Simulation summary

formula  space group  case  functional  remark  result  measured
rock-salt SnTe  Fm-3m  -  DFT-PBEsol  -  cell volume per atom 31.0 A^3/atom  volume 31.55 Å³/atom (diffraction)
Cr3Ge  Pm-3m  -  DFT-PBE  -  DOS within ~0.2 eV of E$_F$ 1.399 states/eV per atom  -
Sc$_2$O$_3$  No. 132  -  DFT-r2SCAN  -  formation energy from the elements -3.43 eV atom⁻¹  Sc2O3 (Ia-3): formation enthalpy -455.4 kcal/mol (298 K)
Mg3Y2P4  P-43m  -  HSE06@PBE  -  theoretical E$_g$ (direct) 2.516 eV  -
NaTlSb$_2$Se$_4$  No. 12  uniaxial [001] strain of +1%  DFT-PBE  -  E(ε) − E(0) 0.358 meV per atom; uniaxial tensile stress (negative in compression) 0.397 GPa  -
Ti3MoAl8  Imm2  -2% uniaxial strain along [100]  DFT-PBEsol  -  cell volume per atom 15.3 A^3/atom  -
GeS  -  ultrathin sheet, in-plane ε$_{xx}$ = ε$_{yy}$ = +1.5%  HSE06@PBE  -  theoretical electronic band gap 2.11 eV  -
InAlGa2S6  Cm  +1.5% uniaxial strain along [010]  DFT-PBEsol  -  cell volume per atom 20.1 A^3/atom  -
Ga3PAs2  P3m1  P3m1 order with 33% unlike pairs  r²SCAN+D3(BJ)  doubtful: it includes the strain energy of another functional's geometry  formation energy from the elements -0.45 eV atom⁻¹  -
FeSbI  No. 31  -  DFT-r2SCAN  -  formation energy from the elements 0.17 eV atom⁻¹  -
SnGe$_3$Si$_2$N$_8$  No. 6  (001) in-plane biaxial strain of +1.2%  DFT-r2SCAN  -  a 8.032 angstrom; cell parameter along the b axis 3.114 angstrom; unit-cell edge length c 8.041 angstrom; ρ 4.801 g/cm3; mean nearest-neighbor separation 1.799 angstrom; shortest Sn nearest-neighbour distance 1.945 angstrom  -
TaSiC$_2$  No. 156  (10-10) in-plane biaxial strain of +1%  DFT-PBE  -  cell volume per atom 12.6 A^3/atom  -
GeSi5  P3m1  -  RPBE  -  cell volume per atom 21.4 A^3/atom  -
HfSnO$_4$  No. 14  -  DFT (LDA)  doubtful: it includes the strain energy of another functional's geometry  E − E(R-3m) -80.08 meV per atom  -
Cd$_2$HgS$_2$Se  No. 44  -  DFT-PBE  doubtful: the gap is so narrow that the bands may be inverted  CBM effective mass 0.03 m0  -
In$_2$SeS  No. 8  -  DFT (LDA)  doubtful: it includes the strain energy of another functional's geometry  formation energy from the elements -0.53 eV atom⁻¹  -
BaPbTi$_2$O$_6$  No. 107  (001) in-plane biaxial strain of -0.8%  DFT-PBEsol  doubtful  CBM effective mass 0.68 m0  -
WSn3Te8  P-6m2  -  optB88-vdW  without LO-TO splitting  top zone-centre optical mode 174 cm⁻¹  -
NbTe2  R3m  on the lattice of MoTe2  rVV10  without LO-TO splitting  top zone-centre optical mode 248 cm⁻¹  unstrained NbTe2 (monoclinic distorted 1T, C2/m): highest zone-centre phonon 254.1 cm⁻¹ (Raman spectroscopy)
Ga$_3$B$_2$P$_3$Sb$_2$  No. 160  at 2 GPa  DFT-PBE  doubtful: the k-mesh, or the interpolation on it, may be too coarse  DOS within ~0.2 eV of E$_F$ 0.114 states/eV per atom  -
hcp Cd  No. 194  (0001) in-plane biaxial strain of -2%  MACE-MPA-0 (machine-learned potential)  without LO-TO splitting  top zone-centre optical mode 82 cm⁻¹  -
α-NaVO3  C2/c  -2% biaxial strain in the (001) plane  r²SCANh  -  theoretical E$_g$ (direct) 4.406 eV  unstrained NaVO3 (C2/c): band gap 3.1 eV (powder, 295 K, diffuse reflectance)
MgGeO2  P4mm  -  rev-vdW-DF2  -  cell volume per atom 14.1 A^3/atom  -
famatinite-type Ga$_3$AlAs$_4$  -  uniaxial [100] strain of +3%  PBEsol+D3  -  cell volume per atom 23.1 A^3/atom  -
HgMg$_3$S$_4$  No. 8  -  SevenNet-0 (machine-learned potential)  -  lowest optical-branch frequency at the BZ center (negative for an imaginary mode) 47.46 cm⁻¹  -
Cu$_4$NH  No. 215  (001) in-plane biaxial strain of +2.4%  PET-OMat-S (machine-learned potential)  -  cell volume per atom 10.9 A^3/atom  -
KScTi2O6  Amm2  -  PW91  doubtful  CBM effective mass 2.07 m0  -
Pb$_4$SSe$_2$Te  No. 6  -  rev-vdW-DF2  -  ρ 7.834 g/cm3; mean nearest-neighbor separation 2.986 angstrom; a 4.431 angstrom; cell parameter along the b axis 4.391 angstrom; unit-cell edge length c 12.49 angstrom; angle β between the conventional lattice vectors a and c 90.24 degrees  -
W3Se4Te2  P3m1  -  rVV10  -  cell volume per atom 23.1 A^3/atom  -
Bi$_2$S$_3$  -  ultrathin sheet  DFT-PBE  -  average in-plane Young's modulus of the sheet 67.89 N/m  -
InGaAl2N4  P-42m  -  GW (G0W0 from PBE)  -  theoretical E$_g$ (direct) 2.846 eV  -
Hf$_2$ZrVSe$_8$  No. 164  -  MACE-MPA-0 (machine-learned potential)  doubtful: it includes the strain energy of another functional's geometry  formation energy from the elements -1.13 eV atom⁻¹  -